Computed values

According to DFT (LDA), Br substituting for O (site 4 of 4) in BaH2I2O7 (C2/c) (1 in 14) has a computed max. energy gap near E_F of 1.443 eV and a computed electronic gap between occupied and empty levels of 0.000 eV.
According to DD-r2SCANH, a neutral V_F center in CsAgPbF6 (P312, #149) (simulation box of 27 atoms) has a computed max. energy gap near E_F of 5.802 eV, a computed electronic gap between occupied and empty levels of 5.802 eV, a total magnetic moment per cell of 1 μB and a largest local magnetic moment (spin contribution) of 0.710 μB.
At the BEEF-vdW level, a neutral V_F center in KTe3O6F (R-3, #148) (simulation box of 44 atoms) shows a computed max. energy gap near E_F of 2.079 eV and a computed electronic gap between occupied and empty levels of 0.105 eV.
According to hybrid DFT (HSE06), an Al_Sn center (next to 3 S and 3 Te) in Pb4Sn3S2Te5 (P1, #1) (1 out of 6) has a computed max. energy gap near E_F of 0.470 eV and a computed electronic gap between occupied and empty levels of 0.000 eV.
According to hybrid DFT (HSE06), a Li_Ge center (next to 3 Se and 3 Te) in Sn2Ge2SeTe3 (R3m, #160) (1 out of 8) has a computed max. energy gap near E_F of 0.392 eV and a computed electronic gap between occupied and empty levels of 0.000 eV.
According to DFT (LDA), a neutral V_Pb center (site 2 of 2) in MgPb4S5 (Immm, #71) (simulation box of 30 atoms) has a computed max. energy gap near E_F of 0.762 eV and a computed electronic gap between occupied and empty levels of 0.000 eV.
According to DFT (r2SCAN), a Hg_Al center in AgZn2AlS4 (I-42m, #121) (1 out of 4) has a computed max. energy gap near E_F of 1.977 eV and a computed electronic gap between occupied and empty levels of 0.000 eV.
According to hybrid DFT (HSE06), an Al_Ga center in silver gallium oxide (Pna2_1, #33) (1 out of 8) has a computed max. energy gap near E_F of 1.935 eV and a computed electronic gap between occupied and empty levels of 1.935 eV. Measurements on undoped AgGaO2 (Pna21) find a band gap of 2.2 eV (powder).